r2SCAN predicts that Sr2Zn3 (Cmce, orthorhombic) has a mean atomic volume of 25.8 Å^3/atom.
PBEsol gives Li2O3Pt (C2/m, monoclinic) a mean atomic volume of 9.2 Å^3/atom.
PBEsol gives CaCuSb (P63/mmc, hexagonal) a mean atomic volume of 22.5 Å^3/atom. Measurements on it find a volume of 23.29 Å³/atom (diffraction).
PET-OMAD-S (machine-learned potential) predicts that AuBaIn3 (Fmm2, orthorhombic) has a mean atomic volume of 27.0 Å^3/atom.
PBEsol gives Ca3N3Ta (Cmcm, orthorhombic) a mean atomic volume of 16.7 Å^3/atom.
PET-MAD-S 1.6 (machine-learned potential) predicts that Br2Cl4Cs2Sn (I4/mmm, tetragonal) has a mean atomic volume of 33.4 Å^3/atom.
PET-OMat-S+D3(BJ) (machine-learned potential) gives Br6SrTh (Pmma, orthorhombic) a mean atomic volume of 29.7 Å^3/atom.
PBEsol predicts that Cu2Sn3 (P63/mmc, hexagonal) has a mean atomic volume of 20.3 Å^3/atom.
PBEsol predicts that Br3ClCsH2Rb (C2, monoclinic) has a mean atomic volume of 31.0 Å^3/atom.
PET-MAD-S 1.6 (machine-learned potential) gives AgHS (Ama2, orthorhombic) a mean atomic volume of 17.9 Å^3/atom.
r2SCAN predicts that GaIn5P2Sb4 (Cm, monoclinic) has a mean atomic volume of 30.8 Å^3/atom.
r2SCAN gives Al2As3In (Cm, monoclinic) a mean atomic volume of 24.5 Å^3/atom.